Computed values

When K2NiF4-type HfO4Sr2 ((100)-plane biaxial strain: +0.8%) is calculated with HSE06@PBE, the calculated band gap is 5.28 eV.
When zinc-blende AlAs is calculated with PBEsol, the average high-frequency dielectric constant is 9.547. Experiment gives AlAs (F-43m) an electronic permittivity of 8.16 (300 K).
We ran PBE on rutile O2W (#136) and found that its mean atomic volume is 11.3 Å³/atom. When O2W (P21/c) is measured, the volume is 11.09 Å³/atom (diffraction).
When a two-dimensional crystal of ordered TiS1.5Se0.5 is calculated with r2SCAN, the E_vac − E_CBM is 5.66 eV.
We ran PBEsol on La2O6ScTi (#123) and found that its ρ is 6.211 g/cm^3, its average distance from each atom to its closest neighbor is 2.129 angstrom, its cell parameter a is 3.968 angstrom, its c-axis length is 7.924 angstrom and its average Ti-site bond length (6 nearest neighbors) is 1.964 angstrom.
When body-centered tetragonal In is calculated with LDA, the second-order elastic constant C44 is 12.67 GPa. In the lab, In (I4/mmm) shows a C44 of 6.51 GPa (single crystal, 300 K).
When CuIn (#221) is calculated with PBE, the mean density of states in a window of roughly ±0.2 eV centred on E_F is 0.407 states/eV per atom and the average Fermi velocity is 10.68 10⁵ m/s.
We ran LDA (VWN) on CN3Ti4 (#65) ((001)-plane biaxial strain: -1%) and found that its mean density of states in a window of roughly ±0.2 eV centred on E_F is 0.366 states/eV per atom.
When alpha-cristobalite SiO2 (P41212) is calculated with PBE, the mean atomic volume is 15.1 Å³/atom. Measurements on it find a volume of 14.36 Å³/atom (301 K, diffraction).
When As2Ga4NP (#40) is calculated with GFN1-xTB (tight binding), the mean atomic volume is 20.3 Å³/atom.
We ran WC on NaCl-type BiLu (-0.8% strain applied along the [111] axis) and found that its mean density of states in a window of roughly ±0.2 eV centred on E_F is 0.151 states/eV per atom, its average Fermi velocity is 7.809 10⁵ m/s, its elastic strain energy is 0.385 meV/atom and its uniaxial stress σ (positive in tension) is -0.536 GPa.
When GaAl6N7 (R3m) (-3% biaxial strain in the (0001) plane) is calculated with r2SCAN+D3(BJ), the effective mass of electrons is 0.38 mₑ.